Simulation summary

Ca4NiO5 (R-3m) was studied in r²SCAN+U, where its largest atomic moment equals 1.70 μB, its magnetisation equals 0.00 T and its lead of parallel spins over the best other order equals -1 meV per magnetic atom.
RuIrTeO6 (P21/c) was studied in r²SCAN+rVV10, where its largest atomic moment equals 0.79 μB, its magnetisation equals 0.00 T, its size of the spin polarisation at Fermi level equals 0.00 % and its lead of parallel spins over the best other order equals -69 meV per magnetic atom.
LaCoInO5 (Pbam) was studied in r²SCAN+U, where its largest atomic moment equals 1.04 μB, its magnetisation equals 0.00 T and its lead of parallel spins over the best other order equals -11 meV per magnetic atom.
Within r2SCAN meta-GGA, VWN3 (Fddd) (remark: the magnetic order is undecided) is found to have a largest atomic moment of 0.14 μB, a magnetisation of 0.04 T, a size of the spin polarisation at Fermi level of 29 % and a lead of parallel spins over the best other order of 0.0 meV per magnetic atom.
RbFeSiO4 (C2) was studied in r2SCAN meta-GGA, where its largest atomic moment equals 3.49 μB, its magnetisation equals 0.00 T and its lead of parallel spins over the best other order equals -419 meV per magnetic atom.
Within r²SCAN+rVV10, CoGe2Se6 (C2/m) is found to have a largest atomic moment of 0.30 μB, a magnetisation of 0.00 T and a lead of parallel spins over the best other order of -9.8 meV per magnetic atom.
Experimentally, LiCoPO4 (Pnma) has an ordered moment of 3.54 μB (olivine, orthorhombic, single crystal, for Co, 2 K, single-crystal neutron diffraction) and a saturation moment per atom of 0.5143 μB (olivine, orthorhombic, along b, pulsed-field magnetization). Within HSE06 hybrid DFT, LiCoPO4 (Pnma) is found to have a largest atomic moment of 2.63 μB, a magnetisation of 0.00 T and a lead of parallel spins over the best other order of -8 meV per magnetic atom.
Cr2Si5O12 (P-1) was studied in r²SCAN+U, where its largest atomic moment equals 2.90 μB, its magnetisation equals 0.00 T and its lead of parallel spins over the best other order equals -284 meV per magnetic atom.
Cu2CoSbO5 (P-1) was studied in r²SCAN+U+rVV10, where its largest atomic moment equals 2.58 μB, its magnetisation equals 0.12 T and its size of the spin polarisation at Fermi level equals 100 %.
Within r²SCAN+U, SrMnO2 (Pnma) is found to have a largest atomic moment of 4.06 μB, a magnetisation of 0.00 T and a lead of parallel spins over the best other order of -80.8 meV per magnetic atom.
La2MgNiO5 (P-6m2) was studied in r²SCAN+U, where its largest atomic moment equals 1.43 μB, its magnetisation equals 0.00 T and its lead of parallel spins over the best other order equals -3 meV per magnetic atom.
FeRhAl2 (P4/mmm) was studied in r2SCAN meta-GGA, where its largest atomic moment equals 2.20 μB, its magnetisation equals 0.00 T, its size of the spin polarisation at Fermi level equals 0.00 % and its lead of parallel spins over the best other order equals -46 meV per magnetic atom.